CoPtGeSi (P2₁), (1 0 0) facet, d_slab = 4.8 Å; DFT (PBEsol); density of states within about 0.2 eV of the Fermi level 0.776 states/eV per atom
InAl2Sb3 (P3m1), Zn substituting for In (site 2 of 2), 25% Zn; DFT (PBEsol); calculated gap between filled and empty levels 0.000 eV
TiMo₆ (C2/m); r2SCAN meta-GGA; volume 15.6 Å³ per atom
CrSb, (10-10) film, about 10 Å thick, with P for the outermost Sb; DFT (PBE); work function 4.61 eV
La2MnSb4 (P-4m2); r2SCAN meta-GGA; density of states within about 0.4 eV of the Fermi level 0.350 states/eV per atom; largest spin moment on one atom 3.962 μB
MgSc₂Ga₂ (P4/mbm), (1 0 0) facet, d_slab = 7.2 Å; r2SCAN+rVV10 (remark: doubtful: it includes the strain energy of another functional's geometry); surface energy 1.71 J/m²
LaTaN₂O (Fmmm), (1 1 0) facet, d_slab = 5.6 Å; WC (remark: doubtful: it includes the strain energy of another functional's geometry); surface energy 1.36 J/m²
anti-litharge CuI, nanosheet, 1 ML; DFT-LDA; ionization potential 4.89 eV [observed: CuI (F-43m): ionisation energy 5.2 eV]
NiBr₂ (R3̄m); DFT-LDA; largest spin moment on one atom 1.341 μB [observed: ordered moment 2 μB (for Ni)]
TiAl₂GaO₆ (R3); optB88-vdW (remark: doubtful: it includes the strain energy of another functional's geometry); energy of formation -3.03 eV per atom
beta-BaZn₂As₂ (I4/mmm), (1 0 1) facet, d_slab = 3.9 Å; r2SCAN+D3(BJ); ionization potential 4.09 eV
Si₆C₅Ge (P1), neutral vacancy on the Si sublattice (site 4 of 6), 24-atom supercell, elemental reference states; SevenNet-0 (machine-learned potential); defect formation energy 1.13 eV
alpha-quartz SiO₂ (P3₂21), (0001) facet, d_slab = 5.5 Å; DFT (PBEsol); electron affinity 4.74 eV [observed: SiO2 (amorphous): electron affinity 0.9 eV (298 K)]
InGaN₂ (Pmn2₁), (1 0 0) facet, d_slab = 10.2 Å; HSE06@PBE; ionization potential 6.21 eV
wulfenite (PbMoO₄), neutral vacancy on the Pb sublattice, 24 atoms/cell; r2SCAN meta-GGA; mean outward shift of the defect site's first shell of neighbours 0.233 Å; largest shift of a host atom 0.672 Å
YAuPb (F-43m); LAK; density of states within about 0.4 eV of the Fermi level 0.092 states/eV per atom
VOClBr (Imm2), sheet, 2 layers; PBE+D3(BJ); mean distance to the nearest neighbour 2.134 Å; height between the outermost atoms 9.625 Å; mean spacing of the layers 6.180 Å
Ta₃Nb₂VN₆ (P6̄); PET-OMat-S (machine-learned potential); bulk modulus 286 GPa
Ta₂NbSi₆ (C222), (0 0 1) facet, d_slab = 13.1 Å; rev-vdW-DF2; density of states within about 0.2 eV of the Fermi level 0.657 states/eV per atom
K₂Au₂GeSe₄ (Fddd), (0 0 1) facet, d_slab = 11.8 Å; DFT (PBE); calculated band gap 1.50 eV
Fe2P-type Pt₂Ge (P6̄2m), (101̄0) facet, d_slab = 17.8 Å; DFT (PBE); density of states within about 0.2 eV of the Fermi level 0.277 states/eV per atom
MnCr₂O₄ (F4̄3m); r2SCAN meta-GGA; largest spin moment on one atom 3.932 μB
galena (PbS), (1 1 0) facet, d_slab = 6.4 Å; DFT-LDA; work function 4.49 eV [observed: PbS (Fm-3m): work function 4.8 eV]
WFeCo₂Sb₂ (Pmma), neutral vacancy on the Sb sublattice (next to 5 Co, 4 Fe and 2 W), 24 atoms/cell; DFT (PBEsol); density of states within about 0.4 eV of the Fermi level 0.989 states/eV per atom; spin polarisation near the Fermi level -32.07 %; net spin moment of the cell 16.99 μB; largest spin moment on one atom 2.432 μB
WMoSi₄ (Cmmm), (0 1 0) facet, d_slab = 11.7 Å; DFT-LDA; density of states within about 0.2 eV of the Fermi level 0.420 states/eV per atom
ZrMo₂O₈ (P3̄m1), nanosheet, 1 ML; PBE0@PBE; calculated smallest direct gap 5.840 eV
cubic perovskite CsCdF₃ (Pm3̄m); HSE06@PBE; calculated widest gap near the Fermi level 5.297 eV; calculated gap between filled and empty levels 5.297 eV
Sc₂InN₃ (P3̄m1), neutral N self-interstitial, +3% biaxial strain in the (0001) plane (cubic {111}), 24-atom supercell, referenced to the pure elements; DFT (PBE) (remark: doubtful: it includes the strain energy of another functional's geometry); defect formation energy 3.72 eV
Sc₈AlGaN₁₀ (R3̄m); r2SCAN meta-GGA; mean electron mass 0.32 electron masses
Al₅P₂As₃ (R3m), neutral As-on-P antisite defect (site 1 of 2), 40-atom supercell, elemental reference states; SevenNet-0+D3(BJ) (machine-learned potential); defect formation energy 0.30 eV
MgZnSiO₄ (Imma), neutral vacancy on the Zn sublattice, 28-atom supercell, elemental reference states; MACE-MPA-0 (machine-learned potential); defect formation energy 4.16 eV
NiPtGeSi (Pm); DFT (PBE); calculated band gap 0.00 eV